Simulation summary

ordered CdS$_{0.5}$Se$_{0.5}$ (P4/nmm) was studied in r2SCAN+rVV10, where its D$_{calc}$ equals 6.535 g/cc, its average nearest-neighbor distance ⟨d$_{NN}$⟩ equals 2.704 Å, its length of lattice vector a equals 3.927 Å, its c lattice constant equals 11.07 Å and its ⟨d⟩ from the Cd site to its 3 NNs equals 2.748 Å. Within LDA, Sn$_{2}$SiGe$_{3}$ (P3m1) (+2% biaxial strain in the (0001) plane, other dimensions held) is found to have a density of electronic states g(E) within roughly 0.2 eV on either side of the Fermi level of 0.040 states/eV per atom, a strain energy of 9.423 meV per atom and a ⟨σ$_{∥}$⟩ (tension positive) of 2.886 GPa. Within PBEsol, CaCu5-type lanthanum pentanickel (+1.6% biaxial strain in the (0001) plane, other dimensions held) is found to have an average nearest-neighbor distance ⟨d$_{NN}$⟩ of 2.509 Å, a d$_{min}$(Ni–first shell) of 2.434 Å and a largest Ni–ligand distance in the first coordination shell of 2.498 Å. gadolinium orthogallate (R3c) was studied in MACE-MPA-0 (machine-learned potential), where its formation energy from the elements equals -2.77 eV per atom. Within r2SCAN, ordered CdSe$_{0.2}$Te$_{0.8}$ (I4/mmm) (at 4 GPa) is found to have a density of electronic states g(E) within roughly 0.2 eV on either side of the Fermi level of 0.339 states/eV per atom. Within Tersoff (force field), zinc-blende Si$_{0.5}$Ge$_{0.5}$ (F$\bar{4}$3m) (+2.4% biaxial strain in the (110) plane) is found to have a softest optical mode frequency at q = 0 (negative if unstable) of 418.5 cm^-1. Ba3PbO (Pm-3m) (on the lattice of Sr3PbO) was studied in PBEsol, where its transverse sound velocity v$_{t}$ of the polycrystalline aggregate equals 2.248 km/s and its Debye characteristic temperature from elastic data equals 249.2 K. TiSiC$_{2}$ (R3m) (on the lattice of ZrSiC2) was studied in PBEsol, where its average nearest-neighbor distance ⟨d$_{NN}$⟩ equals 2.015 Å and its ⟨d⟩ from the Ti site to its 4 NNs equals 2.096 Å. 4H-germanium carbide (P6$_{3}$mc) (-2% biaxial strain in the (0001) plane) was studied in LDA, where its softest optical mode frequency at q = 0 (negative if unstable) equals 124.7 cm^-1. Within PET-OMat-S (machine-learned potential), AgIn (R$\bar{3}$m) is found to have an energy relative to the P4/mmm phase of -4.86 meV per atom. Within GW (G0W0 from PBE), boron nitride (F$\bar{4}$3m) (-2% biaxial strain in the (001) plane) is found to have a calculated smallest direct gap of 10.99 eV. As measured, BN (hexagonal (layered), P63/mmc) has a smallest direct gap of 6.42 eV (film, 300 K, photocurrent excitation spectroscopy). Within PBEsol, GaAl$_{6}$N$_{7}$ (R3m) (-0.5% biaxial strain in the (0001) plane) is found to have a calculated smallest direct gap of 3.245 eV. Co$_{2}$Ni$_{2}$SnSi$_{7}$ (Fmm2) was studied in LDA, where its density of electronic states g(E) within roughly 0.4 eV on either side of the Fermi level equals 0.234 states/eV per atom. Ag$_{6}$GaBi (Pmm2) (-0.75% biaxial strain in the (001) plane) was studied in PBE, where its V/N equals 19.7 Å^3/atom. ordered Sn$_{0.25}$Si$_{0.75}$ (P3m1) (at 2 GPa) was studied in r2SCAN, where its V/N equals 23.0 Å^3/atom. Within LDA, Hf$_{3}$ZrC$_{3}$As (Pmmm) is found to have a calculated energy gap of 0.00 eV.